First-principles data

Formula  Symmetry  observed  Method  Volume per atom [Å³/atom]
Cu4Si  I4/m  -  GGA-PBEsol  12
AlBN<sub>2</sub>  P3m1  -  DFT-LDA  8
Li<sub>6</sub>Sn<sub>2</sub>SiF<sub>18</sub>  P3  -  HSE  11
Al<sub>3</sub>InB<sub>4</sub>Sb<sub>6</sub>As<sub>2</sub>  Cm  -  rev-vdW-DF2  23
Cu<sub>2</sub>CdGeSTe<sub>3</sub>  Cm  -  r²SCAN  26
rhombohedral double perovskite Ba<sub>2</sub>BiSbO<sub>6</sub>  -  volume 15.66 Å³/atom (diffraction)  GGA-PBEsol  16
GaB<sub>7</sub>In<sub>4</sub>P<sub>8</sub>As<sub>4</sub>  Fmm2  -  GGA-PBEsol  17
Cs<sub>2</sub>BaZn<sub>2</sub>S<sub>4</sub>  C2/m  -  r²SCAN  30